Compound & Space group & System & Theory & Result & measured \\
\hline
ZnZrF6 & R-3m & on the lattice of CdZrF6 & DFT (PBEsol) & mean distance to the nearest neighbour 2.062 Å; mean distance from the Zn site to its 6 nearest neighbours 2.158 Å & - \\
VSnSe3Te & Pm & - & PBEsol+DMFT & theoretical band gap 0.00 eV & - \\
orthorhombic N₂TeZr₂ & Immm, no. 71 & - & AM05 & onset of strong absorption (10 per μm) 2.169 eV; reflectance at 589 nm 38.70 %; refractive index at 589 nm 4.267; extinction coefficient at 589 nm 0.317; refractive index at 193 nm 2.209; extinction coefficient at 193 nm 1.624 & - \\
CoPt & P4/mmm & on the lattice of RuPt & SCAN+rVV10 & density of states within about 0.2 eV of the Fermi level 0.799 states/eV per atom; mean Fermi velocity 4.505 10⁵ m/s; spin polarisation near the Fermi level -61.26 %; largest spin moment on one atom 2.232 μB & CoPt (P4/mmm): ordered moment 1.7 μB (for Co, on a powder) \\